Computed values

Crystal	Space group	Functional	Volume per atom [A^3/atom]	experimental value
Rb$_{2}$SbBr$_{6}$	Fm$\bar{3}$m	r²SCAN+rVV10	33.2	Rb2SbBr6 (I41/amd): volume = 34.54 Å³/atom (diffraction)